DFT-PBEsol gives monoclinic PdCuHf2 (P21/m) (2 + 2 superlattice) a theoretical band gap of 0.00 eV.
rev-vdW-DF2 predicts that monoclinic BiGaSe (C2/m) has an energy of formation of -0.31 eV/atom.
HSE06+D3(BJ) predicts that a freestanding sheet of nickel(II) telluride (two layers, turned 180°, Te over Ni) (remark: doubtful) has a work function of 5.00 eV.
DFT-r2SCAN gives trigonal ordered RhAl0.5In0.5 (P-3m1) (3 + 3 superlattice) an energy of formation of -0.79 eV/atom.
DFT-HSE06 predicts that Nb2Mo2C3 (R-3m) (2 + 2 superlattice) has a density of states within about 0.4 eV of the Fermi level of 0.356 states/eV per atom.
DFT (LDA) gives rhombohedral niobium disulfide (R3m) a volume of 17.7 Å³/atom.
DFT-HSE06 predicts that tetragonal AuLa2LiO2Te2 (P-4m2) has a hole mass (harmonic mean over directions) of 0.406 m_e.
DFT-r2SCAN gives orthorhombic Sc2LaSi (Cmcm) a density of states within about 0.4 eV of the Fermi level of 1.210 states/eV per atom.
DFT-r2SCAN gives tetragonal Pd2Zr2Hf2AgMg (P4mm) (2 + 2 superlattice) a theoretical band gap of 0.00 eV.
DFT-r2SCAN predicts that trigonal CuYMgP2 (P3m1) has a volume of 18.9 Å³/atom.
CHGNet 0.3.0 (machine-learned potential) predicts that tetragonal VSc2PO8 (I-4m2) (1 + 1 superlattice) has a shear modulus (Hill average) of 46.84 GPa, a Young's modulus (Hill average) of 127.9 GPa, a highest zone-centre vibration of the computed cell of 972.2 cm⁻¹, a Poisson's ratio (Hill average) of 0.365, a longitudinal speed of sound in a polycrystal of 7.818 km/s and a transverse speed of sound in a polycrystal of 3.599 km/s.
SG4 gives beta-W-type InNb3 a density of states within about 0.4 eV of the Fermi level of 1.328 states/eV per atom.
DFT-PBEsol predicts that Zn2SnPbPBi2Sb (P1) (2 + 2 superlattice) has a density of 6.981 g/cm³, a mean distance to the nearest neighbour of 2.536 Å, a lattice constant a of 6.203 Å, a lattice constant b of 6.302 Å, a lattice constant c of 12.51 Å and a mean distance from Sn to its 4 nearest neighbours of 2.812 Å.
DFT-r2SCAN predicts that antiperovskite Lu3AlC (Pm-3m) has a volume of 21.1 Å³/atom.
DFT-HSE06 predicts that monoclinic ScCdMgN (P2/m) (1 + 1 superlattice) has an energy of formation of 0.03 eV/atom.
DFT (LDA) gives tetragonal ZnMnZr2 (P4/mmm) a density of states within about 0.4 eV of the Fermi level of 0.808 states/eV per atom.
SCAN predicts that orthorhombic AlNi2B2 (Cmmm) has a density of states within about 0.4 eV of the Fermi level of 0.240 states/eV per atom.
AM05 gives hexagonal MoCrAs4 (P-6m2) (1 + 1 superlattice) a reflectance at 589 nm of 47.90 %, a refractive index at 589 nm of 4.630, an extinction coefficient at 589 nm of 1.963, a refractive index at 193 nm of 1.367 and an extinction coefficient at 193 nm of 2.487.
PET-OMAD-S (machine-learned potential) gives rhombohedral Sc4Te2SeS (R3m) (1 + 1 superlattice) a shear modulus (Hill average) of 50.00 GPa, a Young's modulus (Hill average) of 124.0 GPa, an elastic constant C11 of 134.4 GPa, an elastic constant C12 of 37.73 GPa, an elastic constant C13 of 56.94 GPa and an elastic constant C33 of 148.6 GPa.
PET-OMat-S (machine-learned potential) predicts that rhombohedral Sc4SbAsS2 (R-3m) (1 + 1 superlattice) has an elastic constant C44 of 65.49 GPa, a Poisson's ratio (Hill average) of 0.249, a longitudinal speed of sound in a polycrystal of 5.728 km/s, a transverse speed of sound in a polycrystal of 3.312 km/s and an elastic Debye temperature of 401.3 K.
DFT-r2SCAN predicts that CsTlNiSe2 (Imm2) has a volume of 29.4 Å³/atom.
r²SCAN+D3(BJ) gives a freestanding sheet of WSTe (two layers, turned 180°, S over W) a lattice constant a of 3.346 Å, a mean distance to the nearest neighbour of 2.523 Å, a height between the outermost atoms of 10.03 Å and a spacing of the two layers' centres of 6.659 Å.
r²SCAN+rVV10 gives tetragonal Mg2SrBaSi2 (P4mm) (remark: doubtful: it includes the strain energy of another functional's geometry) an energy of formation of -0.48 eV/atom.
PBEsol+DMFT gives tetragonal Cu3NiPt4 (P4/mmm) a largest lasting moment of a d shell in the paramagnet of 0.429 μB, a largest instantaneous moment of a d shell of 1.082 μB and a mass enhancement of the quasiparticles of 1.328.
DFT-r2SCAN gives triclinic PbSnTh2S6 (P-1) (2 + 2 superlattice) a mean electron mass of 1.03 m_e.
PET-OMat-S (machine-learned potential) gives trigonal Ni4LuYSb2 (P-3m1) (2 + 2 superlattice) a bulk modulus of 113 GPa.
DFT-PBEsol predicts that orthorhombic SnZrO4 (Cmmm) (1 + 1 superlattice) has a volume of 12.5 Å³/atom.
DFT-PBEsol gives LaSCl (P4/nmm) a volume of 22.8 Å³/atom. Experiment gives LaSCl (Pbcm) a volume of 28.01 Å³/atom (diffraction).
WC gives B19 TiAu (Pmma) a net moment of 0.27 μB/atom.
HISS predicts that monoclinic Rh2Ca2SiGeN2 (P21/m) (2 + 2 superlattice) has a volume of 15.9 Å³/atom.
DFT-PBEsol gives tetragonal PtNiTiSc3 (P4/mmm) (1 + 1 superlattice) (remark: doubtful) a density of states within about 0.4 eV of the Fermi level of 0.914 states/eV per atom and a largest spin moment on one atom of 0.836 μB.
DFT-HSE06 predicts that tetragonal RhCo2Ti (P4/mmm) has a theoretical band gap of 0.00 eV.